Simulation summary

We ran PET-OMat-S (machine-learned potential) on AgCl$_{2}$Rb in P4/mmm and found that its average volume per atom is 30 A^3/atom.
We ran LDA on AsGaMo in I4mm (-0.8% isotropic strain within the (110) plane) and found that its average volume per atom is 14 A^3/atom.
We ran AM05 on NbP$_{4}$Ta in Cm (+1.2% uniaxial deformation along [100]) and found that its average volume per atom is 16 A^3/atom.
We ran PBE on MoP in P63/mmc and found that its average volume per atom is 15 A^3/atom. Experiment gives MoP (P-6m2) a volume of 14.35 Å³/atom (diffraction).
When CrMoN2 in P4/mmm is calculated with PBE (remark: doubtful), the average volume per atom is 10 A^3/atom.
When O$_{6}$SnSr$_{2}$Zr in Pmm2 is calculated with MACE-MPA-0 (machine-learned potential), the average volume per atom is 14 A^3/atom.
When SrEuTi2O6 in Fm-3m is calculated with PET-OMat-S (machine-learned potential), the average volume per atom is 12 A^3/atom.
We ran r2SCAN on fcc Ir and found that its average volume per atom is 14 A^3/atom. Experiment gives it a volume of 14.15 Å³/atom (diffraction).
We ran PBE on ErMn3CoC in P6/mmm and found that its average volume per atom is 13 A^3/atom.
When InMo$_{3}$Te$_{3}$ in P6$_{3}$/m is calculated with LDA, the average volume per atom is 24 A^3/atom.
When BiTe$_{3}$Y in R3m (+0.8% isotropic strain within the (0001) plane) is calculated with PBE+D3(BJ), the average volume per atom is 33 A^3/atom.
We ran SevenNet-l3i5 (machine-learned potential) on Ge$_{2}$MoSi$_{6}$W$_{3}$ in C2/m and found that its average volume per atom is 14 A^3/atom.